Computed values

With HSE, we obtain for Cd3HgZn2TeSe5 in Cm a calculated energy band gap of 1.17 eV.

With HSE, we obtain for CsIF₆ in R3̄m a calculated energy band gap of 5.27 eV.

In the lab, SnS (Pnma) at ambient pressure shows a band gap of 1.07 eV. With HSE, we obtain for alpha-SnS in Pnma (P = 3 GPa) a calculated energy band gap of 0.97 eV.

Calculations on SnTaNbSO₅ in Cm with HSE yield a calculated energy band gap of 2.92 eV.

With optB88-vdW, we obtain for HfZrLiZn in P4mm a calculated energy band gap of 0.00 eV.

With r²SCAN, we obtain for ScGa₂AlSb₄ in C2/m a calculated energy band gap of 0.00 eV.

With r²SCAN+SOC, we obtain for Ti3Mo5 in Cmmm a calculated energy band gap of 0.00 eV.

Calculations on Mn₄Pd₃Ni in P4/mmm with HSE yield a calculated energy band gap of 0.00 eV.

With HSE, we obtain for MgCu2ZrTe4 in I-42m a calculated energy band gap of 1.63 eV.

With HSE, we obtain for Pb₃Sn₂S₃Se₂ in R3m (P = 1 GPa) a calculated energy band gap of 0.26 eV.

Experiment gives unstrained Ti2CGe (P63/mmc) a band gap of 0 eV (a metal, no gap). With HSE03, we obtain for Ti₂CGe MAX phase in P6₃/mmc (under biaxial strain of +0.5% in the (101̄0) plane) a calculated energy band gap of 0.00 eV.

With r²SCANh, we obtain for B4PAs2Sb in R3m (+1% biaxial strain in the (11-20) plane, other dimensions held) a calculated energy band gap of 1.10 eV.

In experiments on unstrained BeTe (zincblende, F-43m), the band gap is 2.7 eV. Calculations on zinc-blende BeTe (under +3.38% shear between [110] and [001]) with r²SCAN0 yield a calculated energy band gap of 3.40 eV.

With r²SCAN, we obtain for IrPtCuAl in F4̄3m a calculated energy band gap of 0.00 eV.

With LAK, we obtain for Si2Ge3C in Imm2 (at 20 GPa) (remark: doubtful: so small a gap may close between the k-points) a calculated energy band gap of 0.05 eV.

With GGA-PBEsol, we obtain for BeZnTe₂ in Pmn2₁ a calculated energy band gap of 1.78 eV.

With HSE, we obtain for BaPdO₃ in P6₃mc (ε = +2.4% along [112̄0], all other strain components zero) a calculated energy band gap of 3.35 eV.

Calculations on GdIr₂Si₂ in I4/mmm (under biaxial strain of +2% in the (001) plane) with LDA yield a calculated energy band gap of 0.00 eV.

Calculations on YZrTaO₆ in P4₂nm (same cell size and shape as ScZrTaO₆) with r²SCAN yield a calculated energy band gap of 4.10 eV.

Calculations on HfVGe in P4/nmm with HSE yield a calculated energy band gap of 0.00 eV.

Calculations on Nb₅Ni in Cmmm (under biaxial strain of +1% in the (001) plane) with HSE yield a calculated energy band gap of 0.00 eV.

With HSEsol, we obtain for NbRh₃Ga₂ in P4/mmm (same cell size and shape as VRh₃Ga₂) a calculated energy band gap of 0.00 eV.

With HSE06+D3, we obtain for Li₂HfI₆ in R3̄ a calculated energy band gap of 3.09 eV.

Calculations on SrAg₂GeS₃Se in P1 with HSE yield a calculated energy band gap of 1.19 eV.